Simulation summary

Task: estimate the r²SCAN+SOC result for AlB2-type chromium diboride ((112̄0) in-plane biaxial strain of +1.5%).
Answer: theoretical E_g 0.00 eV
When unstrained CrB2 (P6/mmm) is measured, the band gap is 0 eV (a metal, no gap).

Task: estimate the HSE06 result for GaAl2N3 (space group Cmc21).
Answer: theoretical E_g 4.80 eV
Experiment gives GaAl2N3 (alloy, P63mc) a band gap of 4.87 eV (film, optical transmittance and reflectance).

Task: estimate the AM05 result for the Ca-Tl-Al compound Ca₂Tl₃Al (space group Cm) (remark: doubtful: it includes the strain energy of another functional's geometry).
Answer: E_form -0.26 eV per atom

Task: estimate the r²SCAN+rVV10 result for Sn₂PtS₃Se₃ (space group Cm).
Answer: unit cell dimension a 19.11 Å, b lattice parameter 3.703 Å, unit-cell parameter c 5.902 Å, crystal density 6.086 g/cc, mean distance to the closest neighbouring atom 2.519 Å and β (conventional cell) 90.05 degrees

Q: What does PBEsol give for Ba4GeP (space group P4/mmm) (+1.8% shear strain between [110] and [001])?
A: The DOS within ~0.2 eV of E_F is 0.741 states/eV per atom, the energy relative to the unstrained structure is 0.210 meV/atom and the shear component of the stress tensor is 0.101 GPa.

Q: What does PET-OMat-S (machine-learned potential) give for ordered Mg₀.₂₅Hg₀.₂₅Zn₀.₅S (space group P3m1) (remark: without LO-TO splitting)?
A: The highest-frequency Γ mode without LO–TO splitting is 367 cm⁻¹.

Task: estimate the rVV10 result for ordered In₀.₁₂₅Ga₀.₈₇₅Se₀.₇₅S₀.₂₅ (space group P3m1).
Answer: mean atomic volume 25.4 Å³/atom

Q: What does PBEsol give for YNbO4 (space group C2/m)?
A: The CBM effective mass is 1.20 mₑ.

Task: estimate the HSE06 result for BaLaSn₂O₆ (barium lanthanum tin oxide) (space group Fm3̄m).
Answer: E_form -2.15 eV per atom

Task: estimate the TASK result for ZrSn₂S₃Se₃ (space group P3m1) ((0001) in-plane biaxial strain of -0.5%).
Answer: theoretical minimum vertical band gap 1.557 eV

Q: What does HSE06 give for Ba₃NbSn₂O₉ (barium niobium tin oxide) (space group P3̄m1)?
A: The mean atomic volume is 14.5 Å³/atom.

Q: What does HSE06 give for NaLa₂TaO₆ (sodium lanthanum tantalum oxide) (space group P2₁/c) (shear strain of +1.5% between the [010] and [100] directions)?
A: The theoretical minimum vertical band gap is 5.905 eV, the energy relative to the unstrained structure is 0.536 meV/atom and the shear component of the stress tensor is 0.824 GPa.